Calculated properties

B3 beryllium monosulfide / PBEsol / E$_{f}$: -1.12 eV per atom [observed: formation enthalpy = -1.21 eV/atom (298 K, thermochemical tables)]
ditantalum pentoxide [Pbam] / revPBE (remark: doubtful: it includes the strain energy of another functional's geometry) / E$_{f}$: -2.62 eV per atom [observed: Ta2O5 (phase not stated): formation enthalpy = -2090 kJ/mol (298 K)]
Nb2 O6 Pb1 Ta1 [Amm2] / RPBE (remark: doubtful: it includes the strain energy of another functional's geometry) / E$_{f}$: -1.73 eV per atom
TiNbGe2Si2 [F222] / r2SCAN / E$_{f}$: -0.43 eV per atom
Co2 Fe5 Ni2 Pt1 [P4mm] / PET-OMat-S (machine-learned potential) / E$_{f}$: -0.05 eV per atom
S1 Te2 Zn3 [Cmc2$_{1}$] / r2SCAN / E$_{f}$: -0.67 eV per atom
La1 O4 Rb1 V1 [P4/nmm] / PBE+U / E$_{f}$: -2.92 eV per atom
lithium bismuthate [R-3c] / revPBE / E$_{f}$: -0.96 eV per atom
Ba2 S1 Te1 [R-3m] / PET-OMat-S (machine-learned potential) / E$_{f}$: -1.91 eV per atom
Se8 Sn2 Ti1 Zr1 [P2/m] / MACE-MPA-0 (machine-learned potential) (remark: doubtful: it includes the strain energy of another functional's geometry) / E$_{f}$: -0.72 eV per atom
Ba1 O6 Pb1 Sn2 [P4/mmm] / PBEsol / E$_{f}$: -1.88 eV per atom
Au1 Ga1 Sc1 Y1 [P-43m] / PET-OMAD-S (machine-learned potential) / E$_{f}$: -0.72 eV per atom
Bi1 K2 O6 Ta1 [Amm2] / revTPSS (remark: doubtful: it includes the strain energy of another functional's geometry) / E$_{f}$: -1.83 eV per atom
Cs1 Mg8 Y1 [C2/m] / PBE / E$_{f}$: 0.15 eV per atom
Ge2 Sb1 Sc1 Se5 [P3m1] / MACE-MPA-0 (machine-learned potential) (remark: doubtful: it includes the strain energy of another functional's geometry) / E$_{f}$: -0.62 eV per atom
Ni3 Pd1 Si4 [Pm] / PBE (remark: doubtful: it includes the strain energy of another functional's geometry) / E$_{f}$: -0.46 eV per atom